Simulation summary

WC+SOC predicts that α-hafnium (remark: doubtful) has a mean Fermi velocity of 3.335 10⁵ m/s.
r2SCAN meta-GGA predicts that AuAsSe in P2₁/m, #11 (under 3 GPa) has a lattice constant a of 3.930 Å, a lattice constant b of 3.726 Å, a lattice constant c of 8.152 Å, a density of 9.768 g/cm³, a mean distance to the nearest neighbour of 2.552 Å and a change in volume of -4.626 %.
DFT (PBEsol) predicts that the magnesium gold antimonide MgAuSb in F4̄3m, #216 has a density of states within about 0.2 eV of the Fermi level of 0.182 states/eV per atom and a mean Fermi velocity of 7.055 10⁵ m/s.
r2SCAN meta-GGA gives BaCoSe₂O₈ in R3̄, #148 (up-up-down spin configuration) a largest spin moment on one atom of 2.598 μB and an energy relative to the parallel start of 0.948 meV per Co atom.
HSE06 hybrid DFT predicts that the cerium iridium germanide CeIrGe₃ in I4mm, #107 has a formation energy of -0.96 eV per atom.
r2SCAN meta-GGA predicts that the barium yttrium oxide Ba₂Y₂O₅ in P2₁/c, #14 (remark: doubtful: the cell's symmetry or starting geometry may have kept it from a lower structure) has a median energy of the optical transitions of 8.400 eV.
MS-PBEl gives the Sr-Cu-Al compound SrCu₃Al₂ in P6/mmm, #191 a calculated band gap of 0.00 eV.
r2SCAN+D3(BJ) predicts that Cs3AuGe4 in Pmmn has a calculated band gap of 1.09 eV.
DFT (PBEsol) gives the La-Sc-Pt compound La₃ScPt₄ in P4/mmm, #123 a density of 11.85 g/cm³, a mean distance to the nearest neighbour of 3.006 Å, a lattice constant a of 3.486 Å, a lattice constant c of 14.32 Å and a mean distance from the La site to its 14 nearest neighbours of 3.295 Å.
DFT (PBEsol) predicts that La3GdIn4 in P4/mmm has a density of 7.494 g/cm³, a mean distance to the nearest neighbour of 3.318 Å, a lattice constant a of 3.833 Å, a lattice constant c of 15.59 Å and a mean distance from the Gd site to its 8 nearest neighbours of 3.235 Å.
PET-OMAD-S+D3(BJ) (machine-learned potential) gives C7H3F2N in P21/m (at 4 GPa) a volume of 9.2 Å³ per atom. In experiments on C7H3F2N (P21/m) at ambient pressure, the volume is 11.80 Å³/atom (172 K, diffraction).
HSE12s gives the Be-Hf compound Be₂Hf in P6/mmm, #191 (+2.25% uniaxial deformation along [112̄0]) a calculated band gap of 0.00 eV.
HSE06+D3 gives C₄H₅BrIN₃ in P1̄, #2 (remark: doubtful) a hole mass (harmonic mean over directions) of 6.686 m_e.
DFT-LDA predicts that Mn2CoSi in I4/mmm (remark: without LO-TO splitting) has a highest zone-center phonon frequency of 378 cm⁻¹.
PBEsol+D3 gives Cu7Ag in P-6m2 (-0.75% biaxial strain in the (10-10) plane) a density of states within about 0.2 eV of the Fermi level of 0.322 states/eV per atom.
rVV10 gives ordered SnSe₁.₅Te₀.₅ in R3m, #160 a calculated band gap of 0.00 eV.
r2SCAN meta-GGA predicts that the Y-Au-Ga-Al compound YAu₂GaAl in P4/nmm, #129 (-0.8% equibiaxial strain in (001)) has a lattice constant a of 4.244 Å, a lattice constant c of 10.75 Å, a density of 9.938 g/cm³, a mean distance to the nearest neighbour of 2.661 Å, a shortest distance from Y to its first shell of neighbours of 3.216 Å and a longest distance from Y to its first shell of neighbours of 3.464 Å.
DFT (PBEsol) gives Ba₃Tb₂O₅Cl₂ in I4/mmm, #139 (+1.2% equibiaxial strain in (110)) a calculated band gap of 0.18 eV.
SevenNet-l3i5 (machine-learned potential) predicts that the W-Co-Ag compound W₂Co₃Ag₃ in Amm2, #38 has a volume of 15.0 Å³ per atom.
r2SCAN meta-GGA predicts that ordered ScSe₀.₂S₀.₈ in R3̄m, #166 has a lattice constant a of 3.716 Å, a lattice constant c of 45.62 Å, a density of 3.944 g/cm³ and a mean distance to the nearest neighbour of 2.606 Å.
DFT (PBEsol) gives the potassium thallium iodide KTlI₂ in R3̄m, #166 a mean electron effective mass of 0.39 electron masses.
TM predicts that the cadmium hafnium nitride CdHfN₂ in I4₁/amd, #141 (at the lattice parameters of ZnHfN₂) has a mean electron effective mass of 0.50 electron masses.
DFT (PBEsol) gives Ti₆Ge₂Pt in P6̄2m, #189 a calculated band gap of 0.00 eV.
rev-vdW-DF2 gives GaIn3N2Sb2 in Pm a mean distance from the In site to its first shell of neighbours of 2.213 Å.